1. delta′-dititanium nitride, at 5 GPa: DFT (PBE) volume 12.4 Å³ per atom; vs measured: Ti2N (I41/amd) at ambient pressure: volume 12.58 Å³/atom (diffraction)
2. Ba3Ti2SnO9 [P4/mmm], at 8 GPa: DFT (PBE) volume 13.0 Å³ per atom
3. ZrTiSe4 [P4/nbm, tetragonal]: MACE-MPA-0+D3(BJ) (machine-learned potential) volume 22.2 Å³ per atom; vs measured: ZrTiSe4 (P2/m): volume 23.13 Å³/atom (diffraction)
4. PbAl2HfO6 [P4/mmm, tetragonal]: MACE-MPA-0 (machine-learned potential) volume 10.5 Å³ per atom